ilmenite-type ZnSnO$_3$ (R$\bar{3}$), vanadium on the Zn site, x_V = 12.5%; PBEsol (remark: doubtful: the moment doesn't fit the electron count, so bands are partly filled on this k-mesh); net spin magnetization integrated over the cell: 2.482 μB; max. atomic spin moment m$_s$: 1.859 μB
Zr$_3$S$_2$Se$_3$Te (Cm), two-dimensional crystal, 2L; rVV10; vacuum work function: 5.29 eV
RuIrPd (P3m1), neutral Ir vacancy (site 1 of 2), 54-atom cell, from the pure elements; PBEsol; energy of formation: 2.40 eV
FeSi$_2$ (P4/mmm), Nb on the Si site, site fraction 1/16; AM05; N(E) within ~0.4 eV of E$_F$: 0.489 states/eV per atom
La$_2$PdNi$_4$Sb$_3$ (P$\bar{4}$m2), neutral Ni-on-Sb antisite defect (4-fold site), periodic cell with 30 atoms; TASK; N(E) within ~0.4 eV of E$_F$: 0.739 states/eV per atom
fluorite-type PtAl$_2$ (Fm$\bar{3}$m), Li on the Pt site, site fraction 1/16; PBEsol; N(E) within ~0.4 eV of E$_F$: 0.372 states/eV per atom
CeCuGe (P6$_3$/mmc); PBEsol; unit-cell edge length a: 4.199 Å; cell length c: 7.714 Å; vs experiment: a = 4.291, c = 7.889 Å (diffraction)
α-As$_2$Te$_3$, Ta on the As site (6-fold site), site fraction 1/12; B3PW91 (remark: doubtful: the k-mesh, or the interpolation on it, may be too coarse); net spin magnetization integrated over the cell: 2 μB; max. atomic spin moment m$_s$: 0.934 μB
SrAuP (I-4m2), neutral P vacancy, 30-atom cell; r²SCAN; average outward movement of the atoms coordinating the defect site: 0.099 Å; largest displacement of a host atom: 0.193 Å
Cu$_2$O$_3$(0 1 0) surface (Fdd2), slab thickness = 11.9 Å; PBEsol; vacuum work function: 6.70 eV
Co$_2$Pd$_2$Ni$_3$ (Imm2); r²SCAN; total magnetic moment per atom: 0.98 μB/atom
K$_2$As$_3$ (Fmmm), Rb on the K site (8-fold site), site fraction 1/12; r²SCAN+D3(BJ); substitution energy: 0.03 eV